DFT results

Task: estimate the r²SCAN result for Na4Al3Ge3O12I sodalite.
Answer: maximum electromechanical coupling coefficient k_t² 1.8 %, maximum longitudinal piezoelectric coefficient d33 4.8 pC/N, piezoelectric coefficient e33 along the direction of its maximum 0.30 C/m², largest transverse piezoelectric stress coefficient e31,f of a film clamped in plane 0.26 C/m², maximum piezoelectric voltage constant g33 95.4 mV m/N and maximum piezoelectric energy-harvesting FOM (e31,f)²/(ε_0ε_r) 1.4 GPa

Task: estimate the r2SCAN+rVV10 result for Cs2PtGe (space group Cmcm).
Answer: net spin moment 0.00 Bohr magnetons per atom

Q: What does Boltzmann equation in r2SCAN give for RhIrS3 (space group R-3) (temperature: 300)?
A: The directionally averaged lattice contribution to the thermal conductivity at 300 K (DFT, r2SCAN) is 22.6 W/(m K).

Q: What does GW (G0W0@r2SCAN) give for calcite-type ScBO3 (space group R-3c)?
A: The computed Eg is 7.59 eV.

Q: What does a learned potential, on a structure that the potential relaxed and DFT didn't give for Li3Si (space group Fm-3m)?
A: The MLIP-relaxed volume (no DFT relaxation) is 14.35 A^3/atom, the formation energy from a machine-learning potential on its own relaxed structure without DFT relaxation is -0.213 eV atom⁻¹ and the ΔE_MLIP vs. competing phases (MLIP-relaxed, not DFT-relaxed) is 56 meV atom⁻¹.

Task: estimate the r2SCAN+rVV10 result for K2Cu2HfTe4 (space group C222).
Answer: ε(0) 9.2

Task: estimate the r²SCAN result for Li4(OH)3Cl (space group P2_1/m).
Answer: 1/α at 30.4 nm (TDDFT) 49.4 nm, 1/α at 58.4 nm (TDDFT) 13.0 nm, R(30.4 nm) from TDDFT 0.25 %, R(58.4 nm) from TDDFT 4.1 % and α⁻¹(30.4 nm)/α⁻¹(58.4 nm) 3.8

In experiments on CaSn3 (Pm-3m), the volume is 26.49 Å³/atom (diffraction).
Q: What does r²SCAN give for CaSn3 (space group Pm-3m)?
A: The atomic volume is 26.6 A^3/atom.

Q: What does r2SCAN+rVV10 give for Cs2NbOCl5 (space group I4mm)?
A: The ρ_calc is 3.53 g cm⁻³, the ΔE vs. competing phases is -17 meV atom⁻¹ and the cohesive energy per atom is 4.18 eV atom⁻¹.

Q: What does HSE06 give for Ca3UO6 (space group P2_1/c)?
A: The computed smallest direct band-gap energy Eg,dir is 4.11 eV.

Task: estimate the r2SCAN+rVV10 result for MgInCl3 (space group Pm-3m).
Answer: ρ_calc 3.38 g cm⁻³, ΔE vs. competing phases 24 meV atom⁻¹ and cohesive energy per atom 3.40 eV atom⁻¹

In the lab, TiSi2 (Fddd) shows a linear thermal expansion coefficient of 10.5 10⁻⁶/K (293 to 1343 K).
Task: estimate the PBEsol, fully quasi-harmonic result for C40 TiSi2 (space group P6_222).
Answer: average linear CTE at 300 K from full quasi-harmonic PBEsol calculations 9.6 ppm/K

Task: estimate the r2SCAN+rVV10 result for Rb2Tl2BaV2O8 (space group R-3m).
Answer: atomic volume 18.1 A^3/atom

Q: What does r²SCAN give for Be2BrF3 (space group P2_1)?
A: The heat of formation is -2.90 eV atom⁻¹.

Task: estimate the PBEsol result for ScZrCo4Si4 (space group P4/mmm).
Answer: electron-phonon-coupling-weighted log-average phonon energy 25.6 meV and twice the first moment of the Eliashberg function α²F(ω) 203 meV²

Task: estimate the a fit to the RPA's screening (on r2SCAN's bands) result for PbBi2O3(TeO3) (space group Cmc2_1).
Answer: screening parameter μ 1.31 Å⁻¹